Calculated properties

the rhombohedral Ge3Si (11-20) surface in R3m (6.0 Å film, hydrogen-capped) was studied in GLLB-SC, where its computed direct gap Eg,dir equals 2.159 eV.

Within DFT (PBEsol), tetragonal SiO2 in I-4 is found to have a computed direct gap Eg,dir of 5.609 eV. When SiO2 (P42/mnm) is measured, the optical gap is 8.75 eV (single crystal, 290 K, optical absorption threshold).

Within PBE+D3(BJ), a nanosheet of monoclinic Mo2S3Se in C2/m (2 layers) is found to have a computed direct gap Eg,dir of 1.567 eV.

the hexagonal AuNaTe (11-20) surface in P63/mmc (7.1 Å film) was studied in MS2, where its computed direct gap Eg,dir equals 1.692 eV.

Within r2SCAN+rVV10, a nanosheet of orthorhombic SnPbO2 in Pmma (2 layers) is found to have a computed direct gap Eg,dir of 1.597 eV.

the monoclinic NbTaO5 (010) surface in P21/m (5.8 Å film) was studied in HSE06@PBE, where its computed direct gap Eg,dir equals 4.514 eV.

Within HSE06+D3(BJ), the ilmenite-type NbNaO3 (10-11) surface (17.9 Å film) is found to have a computed direct gap Eg,dir of 5.468 eV. When bulk NbNaO3 (Pbcm) is measured, the smallest direct gap is 4.45 eV (295 K, spectroscopic ellipsometry).

The (100) surface of SnSiO4 in P-421m (6.8 Å film) was studied in PBE0@PBE, where its computed direct gap Eg,dir equals 4.713 eV.